Simulation summary

Cu1 In1 O1 (Cmme, no. 67) (at 1.5 GPa) was studied in DFT (PBEsol) (remark: doubtful), where its density of states within about 0.2 eV of the Fermi level equals 0.113 states/eV per atom.
Al1 Ga1 O3 (R3c, no. 161) was studied in MACE-MPA-0+D3(BJ) (machine-learned potential), where its volume equals 9 Å³ per atom.
MoN (F-43m) was studied in PBE+D3(BJ), where its volume equals 12 Å³ per atom. In the lab, MoN (P63mc) shows a volume of 10.01 Å³/atom (diffraction).
Within DFT (LDA), C1 Ge1 Sn1 Ta1 (Pmm2, no. 25) (at 20 GPa) is found to have a density of states within about 0.2 eV of the Fermi level of 0.478 states/eV per atom.
Within DFT (PBE), ordered YTa0.5Nb0.5O4 (C2, no. 5) is found to have a hole mass (harmonic mean over directions) of 1.859 m_e.
In1 N4 Sc2 Y1 (I4/mmm, no. 139) was studied in DFT (PBEsol) (remark: doubtful), where its hole mass (harmonic mean over directions) equals 0.425 m_e.
K3 Nb2 O9 Ta1 (Cm, no. 8) (-1% biaxial strain in the (100) plane) was studied in DFT (PBEsol), where its electron effective mass equals 0.43 electron masses.
Within GFN1-xTB (tight binding), hcp Ag (+3% biaxial strain in the (0001) plane) is found to have a lowest optical phonon at the zone centre (negative if imaginary) of 78.06 cm⁻¹.
Li2 O4 Te1 (Cmcm, no. 63) was studied in MACE-MPA-0 (machine-learned potential), where its volume equals 12 Å³ per atom. Experimentally, Li2 O4 Te1 (P4122) has a volume of 10.82 Å³/atom (diffraction).
CsRbTiCl6 (F-43m) was studied in DFT (PBE) (remark: without LO-TO splitting), where its highest zone-center phonon equals 313 cm⁻¹.
Within PBE+D3, Ba2SI2 (Ibam) (+3% uniaxial strain along [010]) is found to have a calculated smallest direct gap of 2.667 eV.
ordered W0.75Mo0.25 (Pm-3m, no. 221) was studied in DFT (PBEsol), where its density of states within about 0.2 eV of the Fermi level equals 1.212 states/eV per atom and its mean Fermi velocity equals 4.050 10⁵ m/s.
Within DFT (PBEsol), Al1 Co1 Rh1 (P3m1, no. 156) is found to have a volume of 13 Å³ per atom.
ordered CsO3I0.5Br0.5 (Cm, no. 8) was studied in DFT (PBEsol), where its lowest optical phonon at the zone centre (negative if imaginary) equals 52.09 cm⁻¹, its mean electronic relative permittivity equals 3.338 and its long-wavelength refractive index (mean over directions) equals 1.827.
Within SCAN, In3GaO6 (R3) (-1.6% biaxial strain in the (0001) plane) (remark: doubtful) is found to have a hole mass (harmonic mean over directions) of 1.524 m_e.
Within DFT (PBE), covellite CuS (P63/mmc) (+2.4% uniaxial strain along [0001]) is found to have a density of states within about 0.4 eV of the Fermi level of 0.319 states/eV per atom, an energy relative to the unstrained cell of 4.207 meV/atom and a uniaxial stress, positive in tension of 3.305 GPa.
Within PW91, Al2 Ni1 Ru1 (P4/mmm, no. 123) is found to have a formation energy of -0.7 eV per atom.
Within DFT (r2SCAN), Ruddlesden-Popper Sr2SnO4 (I4/mmm, no. 139) (+2% biaxial strain in the (001) plane) is found to have a lattice constant a of 4.144 Å, a lattice constant c of 12.50 Å, a density of 5.537 g/cm³, a mean distance to the nearest neighbour of 2.153 Å, a shortest distance from O to its first shell of neighbours of 2.046 Å and a longest distance from O to its first shell of neighbours of 2.072 Å. Experimentally, unstrained Sr2SnO4 (K2MgF4 type, I4/mmm) has a = 4.037, c = 12.53 Å.
Within Stillinger-Weber (force field), HgZn3S4 (P3m1) (+1% biaxial strain in the (10-10) plane) is found to have a volume of 21 Å³ per atom.
Within DFT (PBE), Ba3 O9 Sn1 Zr2 (Pmm2, no. 25) (on the lattice of Ba3Ti2SnO9) is found to have a hole mass (harmonic mean over directions) of 1.062 m_e.
O3 W1 (Pm-3m, no. 221) (+1.6% uniaxial strain along [001], other dimensions held) was studied in DFT (LDA), where its calculated smallest direct gap equals 1.534 eV. Measurements on unstrained O3 W1 (P21/c) find a smallest direct gap of 3.5 eV (direct optical gap, photoelectrochemical).
Within MACE-MPA-0 (machine-learned potential), Fe1 Ni1 O6 Sr2 (P4/mmm, no. 123) is found to have a bulk modulus of 129 GPa.
Mg2Zn2S3Se (P3m1) (+2.4% biaxial strain in the (10-10) plane) was studied in GW (G₀W₀@PBE), where its calculated band gap equals 3.1 eV.
Ti2CN (P4/mmm) (at 2 GPa) was studied in DFT (PBEsol), where its lattice constant a equals 2.996 Å, its lattice constant c equals 4.241 Å, its density equals 5.312 g/cm³, its mean distance to the nearest neighbour equals 2.118 Å, its shortest distance from N to its first shell of neighbours equals 2.118 Å and its longest distance from N to its first shell of neighbours equals 2.121 Å.
ordered Sc0.5In0.25Al0.25N (Pmmm, no. 47) (-0.75% biaxial strain in the (001) plane) was studied in PET-OMat-S (machine-learned potential), where its energy relative to the unstrained cell equals 1.704 meV/atom and its mean in-plane stress, positive in tension equals -3.285 GPa.
O4 Sn3 Zn1 (P4mm, no. 99) was studied in hybrid DFT (HSE06), where its calculated band gap equals 1.9 eV.
Within PET-MAD-S 1.6 (machine-learned potential), Ge1 O2 (I-4m2, no. 119) is found to have a volume of 17 Å³ per atom. Measurements on Ge1 O2 (P42/mnm) find a volume of 9.20 Å³/atom (diffraction).
Within DFT (PBEsol), Mg1 S2 Se1 Zn2 (P3m1, no. 156) is found to have a volume of 21 Å³ per atom.
CdI2-type HfSe2 (+3% biaxial strain in the (0001) plane) was studied in hybrid DFT (HSE06), where its calculated band gap equals 1.0 eV. When unstrained HfSe2 (1T octahedral layered, P-3m1) is measured, the band gap is 1.13 eV.
Within SevenNet-0+D3(BJ) (machine-learned potential), In3 S1 Se1 Te1 (Cm, no. 8) is found to have a lowest optical phonon at the zone centre (negative if imaginary) of 10.54 cm⁻¹.
Within DFT (PBEsol), C1 Si3 (P-4m2, no. 115) (+2.4% biaxial strain in the (001) plane) is found to have a lowest optical phonon at the zone centre (negative if imaginary) of 181.4 cm⁻¹.
Cs2 F6 Fe1 Li1 (P-3m1, no. 164) was studied in DFT (r2SCAN), where its largest spin moment on one atom equals 4.250 μB.